Benchmark for hcp Hf

C13
- expt.: 66.1 GPa (hcp, single crystal, 298 K, contains 4.1 mass% Zr)
- expt.: 66 GPa (hexagonal, single crystal, 298 K)
- calculated, HSE06: 60.4 GPa
- calculated, HSE06+D3: 63.9 GPa
- calculated, r2SCAN+D4: 65.9 GPa
- calculated, LDA: 81.7 GPa
- calculated, RPBE: 62.3 GPa
- calculated, SCAN: 74.7 GPa
- calculated, HSEsol: 65.5 GPa
- calculated, r2SCAN: 65.5 GPa
- calculated, MACE-MPA-0 (machine-learned potential): 89.83 GPa
- calculated, PBE: 68.43 GPa
- calculated, PBE0: 59 GPa
- calculated, PET-MAD-S 1.6 (machine-learned potential): 29.54 GPa
- calculated, rev-vdW-DF2: 74 GPa
- calculated, PBEsol: 74.27 GPa

Thermal expansion at 300 K
- expt.: 5.9 10⁻⁶/K (hcp, 273 to 1273 K)
- expt.: 6 10⁻⁶/K (97.0 wt% Hf)
- calculated, PBEsol: 6.42 10⁻⁶/K
- calculated, r2SCAN: 6.4 10⁻⁶/K
- calculated, PET-OMAD-S (machine-learned potential): 7.683 10⁻⁶/K
- calculated, PBE: 7.077 10⁻⁶/K

Electron-phonon coupling
- expt.: 0.34 (by McMillan's formula)
- calculated, PBEsol with spin–orbit coupling: 0.42
- calculated, PBEsol: 0.412
- calculated, r2SCAN: 0.384
- calculated, Eliashberg theory (on r2SCAN's linear response, with PBEsol's spin-orbit correction): 0.39

Bulk modulus
- expt.: 109 GPa
- expt.: 108 GPa (298 K)
- calculated, PBEsol: 115 GPa
- calculated, revPBE: 103 GPa
- calculated, LDA: 120 GPa
- calculated, PET-MAD-S 1.6 (machine-learned potential): 80.83 GPa
- calculated, rev-vdW-DF2: 113 GPa
- calculated, HSE06: 111 GPa
- calculated, vdW-DF-cx: 115 GPa
- calculated, r2SCAN: 111 GPa
- calculated, HSEsol: 115 GPa
- calculated, PBE0: 115 GPa
- calculated, revTPSS: 116 GPa
- calculated, PBE: 108.4 GPa
- calculated, r2SCAN, Reuss's bound at 300 K: 109 GPa
- calculated, HSE06+D3: 118 GPa